First-principles data

PET-MAD-S 1.6 (machine-learned potential) run on Ta4Rh (I4/m, no. 87), -1.5% biaxial strain in the (001) plane finished: V/N = 16.9 Å3/atom
MACE-MPA-0 (machine-learned potential) run on Al6C3N2 (R-3m, no. 166), at 12 GPa finished: V/N = 10.9 Å3/atom [measured: Al6C3N2 (R-3m) at ambient pressure: volume 11.08 Å³/atom (diffraction)]
PBEsol run on Pt4BSi (C2/m, no. 12) finished: V/N = 14.0 Å3/atom
HSE06 run on La4CoBi2 (Cmmm, no. 65) finished: V/N = 30.8 Å3/atom
r2SCAN run on Ga9In3N2 (P-3m1, no. 164) finished: V/N = 18.2 Å3/atom
PBEsol+D3 run on BaCaCd4As4 (Cmmm, no. 65) finished: V/N = 23.7 Å3/atom
HSE12s run on LuTi3N4 (P63/mmc) finished: V/N = 10.1 Å3/atom
r2SCAN+rVV10 run on beta-SnSe finished: V/N = 26.5 Å3/atom [measured: SnSe (Fm-3m): volume 27.27 Å³/atom (diffraction)]
r2SCAN run on SrCaAu2Sn2 (P-3m1, no. 164) finished: V/N = 25.6 Å3/atom
MACE-MPA-0 (machine-learned potential) run on Ba3IrO6 (C2/m, no. 12), +1.2% biaxial strain in the (010) plane finished: V/N = 17.8 Å3/atom
r2SCAN run on Cd3SeTe2 (C222, no. 21) finished: V/N = 29.5 Å3/atom
PET-OMat-S (machine-learned potential) run on Hf3Zr3PtSb2 (P-62m, no. 189), -0.5% biaxial strain in the (11-20) plane finished: V/N = 21.7 Å3/atom
rev-vdW-DF2 run on Zr2HfS2Se4 (P3m1, no. 156) finished: V/N = 24.1 Å3/atom
r2SCAN run on Nb7Ru (Im-3m, no. 229), +3% uniaxial strain along [001] finished: V/N = 17.5 Å3/atom
HSEsol run on Sr4Pd8Bi3Sb (Fmm2), +3% biaxial strain in the (010) plane finished: V/N = 24.6 Å3/atom
PBEsol run on MnGe3S2Te2 (R-3m) finished: V/N = 21.6 Å3/atom
LDA run on Y3Ni2MnAl3 (P-62m, no. 189), spins parallel (remark: doubtful) finished: V/N = 17.4 Å3/atom
PBEsol run on Ni2PtCu4Al3 (P3m1, no. 156), at 4 GPa finished: V/N = 13.4 Å3/atom
MACE-MPA-0 (machine-learned potential) run on AuSbSe (C2/m, no. 12) finished: V/N = 26.6 Å3/atom
MACE-MPA-0 (machine-learned potential) run on Hf4Fe3Pt (P4/mmm, no. 123) finished: V/N = 16.2 Å3/atom
rVV10 run on NiTa2Se6 (C2/m, no. 12), at 1.5 GPa finished: V/N = 21.8 Å3/atom
SevenNet-0 (machine-learned potential) run on VAu5Ag2 (I4/mmm, no. 139) finished: V/N = 17.7 Å3/atom
CHGNet 0.3.0 (machine-learned potential) run on V2PdAuS4 (P312, no. 149) finished: V/N = 16.5 Å3/atom
PBE0-1/3 run on LiCuSe (P63/mmc) finished: V/N = 17.0 Å3/atom
r2SCAN run on NiAg8In5 (Amm2) finished: V/N = 18.6 Å3/atom
HSE06+D3(BJ) run on C12H12Br4CuN2 (P-1, no. 2), +1.6% biaxial strain in the (100) plane finished: V/N = 12.2 Å3/atom [measured: unstrained C12H12Br4CuN2 (P-1): volume 12.62 Å³/atom (120 K, diffraction)]
PET-OMat-S (machine-learned potential) run on Cr2Co3 (I4/mmm, no. 139), at 20 GPa finished: V/N = 10.0 Å3/atom
r2SCAN run on CaCu4In (F-43m, no. 216), +1% biaxial strain in the (110) plane finished: V/N = 15.7 Å3/atom
PET-OMat-S+D3(BJ) (machine-learned potential) run on LiNbRuGe (F-43m, no. 216) finished: V/N = 13.8 Å3/atom
PET-OMat-S (machine-learned potential) run on Cr3FeCo4 (P2/m, no. 10) finished: V/N = 10.6 Å3/atom
PBEsol run on Co2Pt2Ni3 (R-3m, no. 166) finished: V/N = 12.1 Å3/atom
HSE06 run on TiAu4 (Pnma, no. 62), +1.5% biaxial strain in the (001) plane finished: V/N = 17.2 Å3/atom